1. Cr3GaC2 (P63/mmc): PBEsol elastic stiffness constant C13 146.3 GPa, elastic stiffness constant C33 368.0 GPa, elastic stiffness constant C44 119.2 GPa, maximum local spin moment 0.663 μ_B, Poisson's ratio (Voigt–Reuss–Hill average) 0.266, longitudinal wave speed c_L in a polycrystal 7.169 km/s
2. tetragonal ordered Fe3Ga0.5Al0.5 (P4/mmm, No. 123): r2SCAN elastic stiffness constant C13 163.2 GPa, elastic stiffness constant C33 183.2 GPa, elastic stiffness constant C44 132.9 GPa, maximum local spin moment 2.579 μ_B, Poisson's ratio (Voigt–Reuss–Hill average) 0.363
3. hexagonal BaCo2Si (P6_3/mmc, No. 194): PBEsol elastic stiffness constant C13 3.81 GPa, elastic stiffness constant C33 102.7 GPa, elastic stiffness constant C44 12.59 GPa, maximum local spin moment 0.872 μ_B, Poisson's ratio (Voigt–Reuss–Hill average) 0.274, longitudinal wave speed c_L in a polycrystal 4.102 km/s
4. tetragonal Rb3NbO4 (I-42m, No. 121): BEEF-vdW elastic stiffness constant C13 23.81 GPa, elastic stiffness constant C33 32.53 GPa, elastic stiffness constant C44 9.62 GPa, Poisson's ratio (Voigt–Reuss–Hill average) 0.373, longitudinal wave speed c_L in a polycrystal 3.317 km/s, S-wave velocity of the polycrystalline material 1.494 km/s
5. KLaS2 (R-3m): PBEsol elastic stiffness constant C13 23.24 GPa, elastic stiffness constant C33 55.94 GPa, elastic stiffness constant C44 22.05 GPa, Poisson's ratio (Voigt–Reuss–Hill average) 0.253, longitudinal wave speed c_L in a polycrystal 4.493 km/s, S-wave velocity of the polycrystalline material 2.583 km/s
6. trigonal Hf3SSe5 (P31m, No. 157): rev-vdW-DF2 elastic stiffness constant C13 8.37 GPa, elastic stiffness constant C33 38.64 GPa, elastic stiffness constant C44 11.91 GPa, Poisson's ratio (Voigt–Reuss–Hill average) 0.209
7. V2Al (I4/mmm): PBEsol elastic stiffness constant C13 102.0 GPa, elastic stiffness constant C33 245.9 GPa, elastic stiffness constant C44 123.3 GPa, Poisson's ratio (Voigt–Reuss–Hill average) 0.246, longitudinal wave speed c_L in a polycrystal 7.488 km/s, S-wave velocity of the polycrystalline material 4.346 km/s
8. tetragonal MnPd3Ni4 (I4/mmm, No. 139): r2SCAN elastic stiffness constant C13 150.8 GPa, elastic stiffness constant C33 235.9 GPa, elastic stiffness constant C44 113.3 GPa, maximum local spin moment 3.924 μ_B, Poisson's ratio (Voigt–Reuss–Hill average) 0.307, longitudinal wave speed c_L in a polycrystal 5.410 km/s
9. ZrTiNi2Si2 (P-4m2), on the lattice of ZrTiPt2Si2: r2SCAN elastic stiffness constant C13 34.51 GPa, elastic stiffness constant C33 149.1 GPa, elastic stiffness constant C44 63.49 GPa, Poisson's ratio (Voigt–Reuss–Hill average) 0.170, longitudinal wave speed c_L in a polycrystal 5.674 km/s, S-wave velocity of the polycrystalline material 3.578 km/s
10. Cd3MgSe4 (R3m): HSE06 elastic stiffness constant C13 33.70 GPa, elastic stiffness constant C33 81.52 GPa, elastic stiffness constant C44 14.53 GPa, Poisson's ratio (Voigt–Reuss–Hill average) 0.349, longitudinal wave speed c_L in a polycrystal 3.812 km/s, S-wave velocity of the polycrystalline material 1.835 km/s
11. MnRu2PdCo2 (P4mm): rVV10 (remark: not the ground state) elastic stiffness constant C13 154.0 GPa, elastic stiffness constant C33 279.2 GPa, elastic stiffness constant C44 119.6 GPa, maximum local spin moment 3.104 μ_B, magnetocrystalline anisotropy energy (positive for an easy axis) -0.014 meV/atom, magnetocrystalline anisotropy energy density (positive for an easy axis) -0.166 MJ/m³
12. hexagonal ordered Ga0.5Al0.5Se (P-6m2, No. 187): r²SCAN+D3(BJ) elastic stiffness constant C13 9.10 GPa, elastic stiffness constant C33 32.76 GPa, elastic stiffness constant C44 8.87 GPa, Poisson's ratio (Voigt–Reuss–Hill average) 0.241
13. trigonal BeCdHgTe3 (P3m1, No. 156): r2SCAN elastic stiffness constant C13 30.06 GPa, elastic stiffness constant C33 88.59 GPa, elastic stiffness constant C44 15.69 GPa, Poisson's ratio (Voigt–Reuss–Hill average) 0.330, longitudinal wave speed c_L in a polycrystal 3.264 km/s, S-wave velocity of the polycrystalline material 1.643 km/s
14. tetragonal Li (I4/mmm, No. 139): HSE06 elastic stiffness constant C13 11.94 GPa, elastic stiffness constant C33 15.80 GPa, elastic stiffness constant C44 9.67 GPa, Poisson's ratio (Voigt–Reuss–Hill average) 0.329, longitudinal wave speed c_L in a polycrystal 6.004 km/s, S-wave velocity of the polycrystalline material 3.032 km/s; vs measured: Li (Im-3m): Poisson's ratio 0.346 (Voigt-Reuss-Hill average of measured elastic constants), longitudinal speed of sound 6.033 km/s; Li (cubic, Im-3m): transverse speed of sound 2.706 km/s (0 K)
15. tetragonal Na2MgSiS4 (I-42m, No. 121), in the Na2MgGeS4 lattice: PBEsol elastic stiffness constant C13 12.73 GPa, elastic stiffness constant C33 108.3 GPa, elastic stiffness constant C44 8.90 GPa, Poisson's ratio (Voigt–Reuss–Hill average) 0.307, longitudinal wave speed c_L in a polycrystal 4.660 km/s, S-wave velocity of the polycrystalline material 2.459 km/s
16. tetragonal Fe2PtNiN (P4/mmm, No. 123): r2SCAN elastic stiffness constant C13 156.2 GPa, elastic stiffness constant C33 386.6 GPa, elastic stiffness constant C44 90.43 GPa, maximum local spin moment 2.887 μ_B, orbital moment m_orb of the most strongly magnetic element 0.049 μ_B, Poisson's ratio (Voigt–Reuss–Hill average) 0.358
17. trigonal NaMgYI6 (P312, No. 149), in the NaMgBiI6 lattice: PBEsol elastic stiffness constant C13 7.58 GPa, elastic stiffness constant C33 17.43 GPa, elastic stiffness constant C44 5.20 GPa, Poisson's ratio (Voigt–Reuss–Hill average) 0.297, longitudinal wave speed c_L in a polycrystal 2.272 km/s, S-wave velocity of the polycrystalline material 1.221 km/s
18. trigonal Ca2Al2Te5 (P-3m1, No. 164): r²SCAN+D3(BJ) elastic stiffness constant C13 13.28 GPa, elastic stiffness constant C33 40.18 GPa, elastic stiffness constant C44 11.49 GPa, Poisson's ratio (Voigt–Reuss–Hill average) 0.270
19. tetragonal BeCdSiO4 (I-4, No. 82): r2SCAN elastic stiffness constant C13 90.30 GPa, elastic stiffness constant C33 125.4 GPa, elastic stiffness constant C44 66.02 GPa, Poisson's ratio (Voigt–Reuss–Hill average) 0.297, longitudinal wave speed c_L in a polycrystal 6.613 km/s, S-wave velocity of the polycrystalline material 3.556 km/s
20. UPTe (P4/nmm): PBEsol elastic stiffness constant C13 73.52 GPa, elastic stiffness constant C33 105.7 GPa, elastic stiffness constant C44 6.48 GPa, maximum local spin moment 1.450 μ_B, Poisson's ratio (Voigt–Reuss–Hill average) 0.415; vs measured: UPTe (I4/mmm): ordered moment 1.44 μB (for U, 4.2 K, neutron powder diffraction)
21. trigonal Mg2BeCd3S6 (P3m1, No. 156): r2SCAN elastic stiffness constant C13 45.88 GPa, elastic stiffness constant C33 120.2 GPa, elastic stiffness constant C44 16.02 GPa, Poisson's ratio (Voigt–Reuss–Hill average) 0.384, longitudinal wave speed c_L in a polycrystal 4.855 km/s, S-wave velocity of the polycrystalline material 2.106 km/s
22. tetragonal Cr3Ni2 (P4/mmm, No. 123): r2SCAN (remark: doubtful) elastic stiffness constant C13 111.7 GPa, elastic stiffness constant C33 244.7 GPa, elastic stiffness constant C44 115.8 GPa, maximum local spin moment 3.036 μ_B, orbital moment m_orb of the most strongly magnetic element -0.010 μ_B, Poisson's ratio (Voigt–Reuss–Hill average) 0.257
23. tetragonal CrCu2ZnN (P4/mmm, No. 123): PBEsol elastic stiffness constant C13 101.9 GPa, elastic stiffness constant C33 390.9 GPa, elastic stiffness constant C44 66.31 GPa, maximum local spin moment 1.182 μ_B, Poisson's ratio (Voigt–Reuss–Hill average) 0.302, longitudinal wave speed c_L in a polycrystal 5.831 km/s
24. rhombohedral CdSe (R3m, No. 160): PBEsol elastic stiffness constant C13 37.59 GPa, elastic stiffness constant C33 82.86 GPa, elastic stiffness constant C44 12.87 GPa, Poisson's ratio (Voigt–Reuss–Hill average) 0.369, longitudinal wave speed c_L in a polycrystal 3.586 km/s, S-wave velocity of the polycrystalline material 1.636 km/s; vs measured: CdSe (P63mc): Poisson's ratio 0.38 (polycrystal, 295 K, from pulse-echo speeds of sound), longitudinal speed of sound 3.57 km/s (single crystal, low temperature, resonant Brillouin scattering), transverse speed of sound 1.622 km/s (polycrystal, 295 K, ultrasonic pulse-echo)